Computed values

Formula & Space group & System & expt. & Method & Remark & Magnetic moment [μB per atom] \\
\hline
BiOsBa$_2$O$_6$ & R$\bar{3}$ & - & - & WC & not the ground state & 0.30 \\
Ga$_2$FeTe$_4$ & P$\bar{4}$2m & [001] axis strained uniaxially by -3.6% & - & TM & not the ground state & 0.57 \\
ZnCo$_4$Ti$_3$ & R$\bar{3}$m & - & - & DFT-LDA & - & 0.13 \\
ZnFe$_2$CrN & P4/mmm & - & - & r2SCAN meta-GGA & - & 1.16 \\
RuSrTeO$_6$ & P312 & at 10 GPa & - & DFT (PBEsol) & - & 0.22 \\
Ni$_4$N & Pm$\bar{3}$m & -2.4% biaxial strain in (001), no Poisson relaxation & - & r2SCAN meta-GGA & - & 0.35 \\
Mn2FeGa & F-43m & -1% biaxial strain in the (001) plane & unstrained Mn2FeGa (tetragonal Heusler (D0_22-type), I4/mmm): saturation moment per atom = 0.1775 μB (5 K, magnetometry) & HSE12 & - & 2.90 \\
Fe$_2$Sr$_2$OS$_2$Cl$_2$ & I4/mmm & - & - & r2SCAN meta-GGA & - & 0.89 \\